First-principles data

In2AlP3 (space group Imm2) was studied in r2SCAN meta-GGA, where its computed bandgap energy equals 1.81 eV.
Within AK13, tetragonal Au₂ZnSnS₄ (space group I-42m, No. 121) (on the lattice of Ag2ZnSnS4) is found to have a threshold energy for strong absorption (10 per micrometer) of 1.529 eV, a R(589 nm) of 23.45 %, a refractive index at 589 nm of 2.565, an absorption index k at 589 nm of 0.833, a refractive index at 193 nm of 2.299 and an absorption index k at 193 nm of 1.091.
Within rev-vdW-DF2, triclinic Hf₂ZrSnS₈ (space group P-1, No. 2) (P-1 order) is found to have a hole eff. mass (directional harmonic avg.) of 0.695 m_e and a ΔE vs. C2/m order of 2.619 meV per atom.
Within HSE06 hybrid DFT, tetragonal Sr₂Cu₂MgO₂Se₂ (space group I4/mmm, No. 139) (at 8 GPa) is found to have a cell length a of 3.987 angstrom, a c lattice constant of 17.53 angstrom, a calculated density of 6.157 g/cm3, an average nearest-neighbor distance of 2.325 angstrom, a minimum first-shell coordination distance d_min of Mg of 1.994 angstrom and a longest Mg bond length in the first coordination shell of 1.994 angstrom.
Within PET-OMat-S (machine-learned potential), trigonal TaIrCuAl₅ (space group P3m1, No. 156) is found to have an average volume per atom of 15.8 Å3/atom.
Within PBEsol+D3(BJ), tetragonal RbMgAs (space group P4/nmm, No. 129) is found to have a formation energy from the elements of -0.77 eV/atom.
Within r2SCAN meta-GGA, trigonal ordered Si₁.₅Sn₀.₅C (space group P3m1, No. 156) (+0.75% biaxial strain in the (0001) plane) is found to have an electronic density of states near the Fermi level (within about 0.4 eV) of 0.100 states/eV per atom, a total energy per atom referenced to zero strain of 1.602 meV per atom and a mean in-plane stress σ∥ (positive = tensile) of 2.157 GPa.
BaPbBr (space group R-3m) was studied in rev-vdW-DF2, where its elastic constant C44 equals 19.32 GPa and its ν (Hill average) equals 0.319.
trigonal Ni₃In₂ (space group P-3m1, No. 164) was studied in PBEsol+DMFT, where its largest local d moment surviving at long times in the paramagnet equals 0.327 μ_B, its maximum equal-time d-shell moment equals 1.030 μ_B and its ratio of the quasiparticle effective mass to the band mass equals 1.704.
rhombohedral Bi₆TeO₁₂ (space group R-3, No. 148) was studied in r2SCAN meta-GGA, where its bulk modulus equals 79 GPa.
monoclinic C₂H₅N₃O₃ (space group Cc, No. 9) (at 3 GPa) was studied in HISS, where its computed min. direct gap equals 5.339 eV.
tetragonal CoNi₂Ga (space group P4/mmm, No. 123) was studied in TM, where its magnetic moment per atom equals 0.52 μB/atom.
orthorhombic SrCaZnP₂ (space group Cmc2₁, No. 36) (-3% biaxial strain in the (001) plane) was studied in HSE06 hybrid DFT, where its average volume per atom equals 22.8 Å3/atom.
When MgVO3 (Cmmm) is measured, the volume is 13.88 Å³/atom (diffraction). rhombohedral MgVO₃ (space group R-3, No. 148) (spins ferromagnetic) was studied in DFT (PBEsol), where its average volume per atom equals 9.8 Å3/atom.
orthorhombic MnPd₂ (space group Fmmm, No. 69) was studied in WC, where its magnetic moment per atom equals 0.00 μB/atom.
rhombohedral CAl₄Cl₆O (space group R3m, No. 160) (at 1 GPa) was studied in optB88-vdW, where its computed bandgap energy equals 2.48 eV.